With HSE03, we obtain for low quartz (SiO2) (+3% biaxial strain in the (11-20) plane) a theoretical band gap of 6.98 eV. As measured, unstrained SiO2 (P3121) has a band gap of 8.6 eV (XPS valence edge plus core-level electron energy loss onset).
Calculations on zircon-type HfSiO4 with PBE+D3(BJ)-ATM yield a theoretical band gap of 5.38 eV. In the lab, HfSiO4 (amorphous) shows a band gap of 6.0 eV.
With HSE06@PBE, we obtain for HfSnO4 (R-3m) (at 15 GPa) a theoretical band gap of 4.46 eV.
With GW (G0W0@PBE), we obtain for KNbO2S (P4mm) (+4.5% biaxial strain in the (001) plane) a theoretical band gap of 2.64 eV.